We ran DFT-r2SCAN on MnCo<sub>4</sub> in I4/m, no. 87 and found that its calculated bandgap energy is 0.00 eV. We ran MACE-MPA-0 (machine-learned potential) on NiGaAs in F-43m, no. 216 and found that its formation energy is -0.27 eV/atom. When InBiSe<sub>4</sub> in P2/c, no. 13 is calculated with DFT-PBEsol, the N(E) within ~0.4 eV of E<sub>F</sub> is 0.143 states/eV per atom. When Ga<sub>3</sub>AlN<sub>3</sub>P in R3m, no. 160 ((0001) in-plane biaxial strain of -1%) is calculated with MACE-MPA-0 (machine-learned potential), the V/N is 13.3 Å3/atom. When LuTaO4 in P2/c is calculated with DFT-HSE06 (remark: without LO-TO splitting), the ω<sub>max</sub>(Γ) is 833 cm⁻¹. We ran DFT-HSE06 on InAl<sub>3</sub>Sb<sub>4</sub> in R3m, no. 160 and found that its calculated bandgap energy is 1.42 eV. When HfTiCN in P2/m, no. 10 is calculated with DFT-PBEsol, the Θ<sub>D</sub> (elastic) is 671.0 K. We ran SevenNet-0 (machine-learned potential) on In<sub>2</sub>PAs in P3m1, no. 156 ((0001) in-plane biaxial strain of +2.4%) and found that its V/N is 28.7 Å3/atom. When SrZnInGa<sub>2</sub> in Imm2, no. 44 is calculated with DFT-HSE06, the wavenumber of the lowest-lying optical phonon at the Brillouin zone centre (negative if imaginary) is 71.01 cm⁻¹. We ran revPBE0 on MgZn<sub>2</sub>In<sub>2</sub>Se<sub>6</sub> in P1, no. 1 ((100) in-plane biaxial strain of -1%) and found that its calculated minimum direct band gap is 2.662 eV. When magnesium peroxide (MgO<sub>2</sub>) in Pa-3, no. 205 is calculated with DFT-HSE06, the formation energy is -1.73 eV/atom. As measured, MgO2 (Pa-3) has a formation enthalpy of -148.9 kcal/mol (298 K). We ran DFT-r2SCAN on Au2ZnSiS4 in I-4 and found that its wavenumber of the lowest-lying optical phonon at the Brillouin zone centre (negative if imaginary) is -39.17 cm⁻¹. We ran GAM on Hf2Ti2CN3 in Cmmm and found that its formation energy is -0.85 eV/atom. We ran DFT-HSE06 on Ta<sub>2</sub>NbN<sub>3</sub> in P6<sub>3</sub>/mmc, no. 194 and found that its formation energy is -1.02 eV/atom. We ran DFT-r2SCAN on VW<sub>3</sub> in P4/mmm, no. 123 and found that its phonon-limited basal-plane resistivity at room temperature is 4.382 uOhm cm, its phonon resistivity ρ<sub>ph</sub> parallel to c at room temperature is 4.350 uOhm cm, its total EPC strength λ is 0.157 and its electron mean free path at room temperature is 25.68 nm. When Ga<sub>2</sub>AlBAs<sub>4</sub> in I-42m, no. 121 is calculated with DD-r2SCANH, the calculated bandgap energy is 1.76 eV. When Ti<sub>2</sub>SiGe in P2/m, no. 10 is calculated with DFT-PBEsol (remark: doubtful), the Fermi-surface average of v<sub>F</sub> is 3.569 10⁵ m/s. We ran HISS on MoNi<sub>3</sub> in Pmmn, no. 59 and found that its V/N is 11.3 Å3/atom. Measurements on it find a volume of 11.90 Å³/atom (diffraction). We ran r2SCAN+D4 on La<sub>2</sub>CdCuSi<sub>2</sub> in P-6m2, no. 187 and found that its V/N is 23.1 Å3/atom. We ran DFT-r2SCAN on CuAuSn<sub>8</sub> in C222, no. 21 and found that its formation energy is 0.08 eV/atom. We ran DFT-HSE06 on MoPdNi<sub>2</sub>Ge<sub>2</sub> in P4mm, no. 99 (-0.5% [001] uniaxial strain) and found that its V/N is 13.4 Å3/atom. We ran DFT-HSE06 on FrPtH in Cmcm and found that its calculated minimum direct band gap is 1.357 eV, its Voigt–Reuss–Hill shear modulus is 7.38 GPa, its VRH Young's modulus is 19.81 GPa, its Poisson's ratio (Voigt–Reuss–Hill average) is 0.343, its isotropic aggregate V<sub>P</sub> is 1.927 km s⁻¹ and its transverse acoustic velocity v<sub>T</sub> in polycrystalline form is 0.941 km s⁻¹. When Sc<sub>6</sub>BCSn<sub>2</sub> in Fm-3m, no. 225 is calculated with PET-OMAD-S (machine-learned potential), the transverse acoustic velocity v<sub>T</sub> in polycrystalline form is 4.058 km s⁻¹ and the Θ<sub>D</sub> (elastic) is 501.0 K. When GaAlBSb<sub>3</sub> in C222<sub>1</sub>, no. 20 is calculated with PET-MAD-S 1.6 (machine-learned potential), the Θ<sub>D</sub> (elastic) is 323.1 K.